C4H4F3LiO6S (space group P21/c)
functional: r2SCAN+rVV10
volume per atom: 10.7 Å^3/atom
measured: volume 11.26 Å³/atom (110 K, diffraction)

Na4MnNp3Se8 (space group R-3m)
functional: r2SCAN+rVV10
volume per atom: 25.3 Å^3/atom

AsS (space group C2/m)
functional: r2SCAN+rVV10
volume per atom: 24.3 Å^3/atom
measured: AsS (P21/c): volume 24.97 Å³/atom (293 K, diffraction)

Th4Si3S (space group I4/mmm)
functional: r2SCAN meta-GGA
volume per atom: 26.8 Å^3/atom

Sc12Pt6Bi (space group Im-3)
functional: r2SCAN meta-GGA
volume per atom: 21.5 Å^3/atom

Cu3Ge (space group Pm-3m)
functional: r2SCAN meta-GGA
volume per atom: 12.4 Å^3/atom

Rb2K3PuO6 (space group C2/m)
functional: r2SCAN+U
volume per atom: 19.1 Å^3/atom

NbN (space group P-62m)
functional: r2SCAN meta-GGA
volume per atom: 11.5 Å^3/atom
measured: NbN (Fm-3m): volume 10.47 Å³/atom (diffraction)

K2UTcO6 (space group Fm-3m)
functional: r2SCAN meta-GGA
volume per atom: 13.7 Å^3/atom

Cs2AgSrF6 (space group I4/mmm)
functional: r2SCAN meta-GGA
volume per atom: 19.5 Å^3/atom

VNiZn2 (space group P4/mmm)
functional: r2SCAN meta-GGA
volume per atom: 12.8 Å^3/atom

NiRuRh2 (space group I4/mmm)
functional: r2SCAN meta-GGA
volume per atom: 12.9 Å^3/atom

NbPd3Se4 (space group P-43m)
functional: r2SCAN+rVV10
volume per atom: 24.3 Å^3/atom

TiCuGa (space group Immm)
functional: r2SCAN meta-GGA
volume per atom: 14.4 Å^3/atom

Pd6Ag3Ga (space group P21/m)
functional: r2SCAN meta-GGA
volume per atom: 15.5 Å^3/atom

Mg2RhZn6 (space group P-3m1)
functional: r2SCAN meta-GGA
volume per atom: 16.0 Å^3/atom